Simulation summary

1. ZrTi3O8 in Immm, -1% biaxial strain in the (001) plane: PET-OMat-S (machine-learned potential) mean atomic volume 11.1 A^3/atom
2. MoVC2 (molybdenum vanadium carbide) in Pmma: WC calculated bandgap energy 0.00 eV
3. rhombohedral perovskite potassium niobium oxide: MACE-MPA-0+D3(BJ) (machine-learned potential) mean atomic volume 13.4 A^3/atom; vs expt.: KNbO3 (P4mm): volume = 12.98 Å³/atom (diffraction)
4. TiSnSe4, sheet: PBEsol work function Φ 5.77 eV
5. strontium tungstate in I41/a, at 6 GPa: r2SCAN calculated lowest direct band-gap energy E_dir 4.952 eV
6. Cr6SiAs in Pm-3: MACE-MPA-0 (machine-learned potential) mean atomic volume 11.5 A^3/atom
7. intermetallic Au3Cu5Sn8 in Pm, +3% uniaxial strain along [001]: r2SCAN density of states within about 0.4 eV of the Fermi energy 0.313 states/eV per atom
8. Pb2GeSi in R3m: r2SCAN density of states within about 0.2 eV of the Fermi energy 0.092 states/eV per atom
9. fluorite-type CuAl2 in Fm-3m: PBEsol mean atomic volume 15.7 A^3/atom; vs expt.: CuAl2 (I4/mcm): volume = 14.96 Å³/atom (diffraction)
10. SiGe5P8 in Pm: HSEsol calculated bandgap energy 0.32 eV
11. Ti3Pd4NiSi8 (titanium palladium nickel silicide) in Pm, -1% uniaxial strain along [100]: PBE largest Si–ligand distance in the first coordination shell 3.023 angstrom, average lateral strain 0.400 %
12. BaB2ZrO6 in R-3, -3% biaxial strain in the (0001) plane: PW91 (remark: doubtful) electron effective mass 1.51 m_0
13. TiSi2O6 in C2, -2% uniaxial strain along [010]: PBEsol mean atomic volume 14.4 A^3/atom
14. fluorite-type silicon dioxide: PBE mean atomic volume 8.0 A^3/atom; vs expt.: SiO2 (P3221): volume = 12.55 Å³/atom (diffraction)
15. ZnSnO2 (zinc tin oxide) in Imma, on the lattice of CdSnO2: PBE+D3(BJ) calculated bandgap energy 1.08 eV
16. AlBP2 in R3m: PBEsol (remark: without LO-TO splitting) highest-frequency Γ mode without LO–TO splitting 706 cm⁻¹